Computed values

compound & symmetry & system & theory & remark & result & experiment \\
\hline
Ba2MnS3 & P-6 & on the lattice of Ba2CuS3 & DFT (PBE) & doubtful & electronic DOS in a window of about ±0.2 eV centered on the Fermi energy 0.186 states/eV per atom; spin polarisation near the Fermi level 52.50 % & - \\
Ag$_{2}$NiSn & Pmn2$_{1}$, No. 31 & (010)-plane biaxial strain: -1.6% & DFT (PBEsol) & - & electronic DOS in a window of about ±0.2 eV centered on the Fermi energy 0.468 states/eV per atom; strain-induced change in total energy 3.012 meV/atom; average in-plane normal stress (+ tensile, − compressive) -1.847 GPa & - \\
SrCd$_{3}$O$_{4}$ & Pm$\bar{3}$m, No. 221 & in the SrEu$_{3}$O$_{4}$ lattice & DFT (PBEsol) & doubtful & electronic DOS in a window of about ±0.2 eV centered on the Fermi energy 0.049 states/eV per atom & - \\
InAl5 & C2/m & +4.5% uniaxial strain along [001] & PBE+D3(BJ)+SOC & - & electronic DOS in a window of about ±0.2 eV centered on the Fermi energy 0.414 states/eV per atom & - \\
CaMg$_{4}$Sc & F$\bar{4}$3m, No. 216 & - & PBE+U & - & electronic DOS in a window of about ±0.2 eV centered on the Fermi energy 0.843 states/eV per atom & - \\
CuIn & Pm$\bar{3}$m, No. 221 & in the AgIn lattice & DFT (PBEsol) & - & electronic DOS in a window of about ±0.2 eV centered on the Fermi energy 0.449 states/eV per atom; avg. Fermi velocity v$_{F}$ 11.02 10⁵ m/s & - \\
PtNi$_{3}$Al$_{4}$ & P4/mmm, No. 123 & - & DFT-LDA & - & electronic DOS in a window of about ±0.2 eV centered on the Fermi energy 0.403 states/eV per atom & - \\
Pb$_{2}$TiNbO$_{6}$ & P4/mmm, No. 123 & (001)-plane biaxial strain: -2.25% & RPBE & - & electronic DOS in a window of about ±0.2 eV centered on the Fermi energy 0.246 states/eV per atom & - \\
C15 LuFe$_{2}$ & Fd$\bar{3}$m, No. 227 & AFM, alternating (001) planes & DFT (PBE) & - & electronic DOS in a window of about ±0.2 eV centered on the Fermi energy 1.684 states/eV per atom; largest local magnetic moment (spin contribution) 1.322 μB; energy relative to the ferromagnetically initialized state 164.8 meV per Fe atom & LuFe2 (Fd-3m): ordered moment 1.69 μB (polycrystal, for Fe, 4.2 K, 57Fe spin-echo NMR) \\
Fe$_{2}$Co$_{2}$Pd & R3m, No. 160 & - & DFT (PBEsol) & doubtful: two programs disagree under PBEsol & electronic DOS in a window of about ±0.2 eV centered on the Fermi energy 1.041 states/eV per atom; spin polarisation near the Fermi level -66.12 % & - \\
CaZn$_{4}$Cu & Cmmm, No. 65 & (001)-plane biaxial strain: +0.75% & PBE+D3(BJ) & - & electronic DOS in a window of about ±0.2 eV centered on the Fermi energy 0.427 states/eV per atom & - \\
Ge$_{2}$SiC & Cm, No. 8 & ε = +4.5% along [001], all other strain components zero & GFN1-xTB (tight binding) & - & electronic DOS in a window of about ±0.2 eV centered on the Fermi energy 0.073 states/eV per atom; strain-induced change in total energy 19.76 meV/atom; uniaxial stress σ (positive in tension) 7.653 GPa & - \\